{"compound": "D022 vanadium trialuminide", "system": "+1% biaxial strain in (110), no Poisson relaxation", "method": "MACE-MPA-0 (machine-learned potential)", "energy relative to the unstrained cell [meV/atom]": 2.903, "mean in-plane stress, positive in tension [GPa]": 3.198}
{"compound": "β-WB", "space_group": "Cmcm", "system": "-2.4% uniaxial strain along [010]", "method": "HISS", "volume [Å³/atom]": 10.1, "observed": "unstrained WB (I41/amd): volume 10.27 Å³/atom (diffraction)"}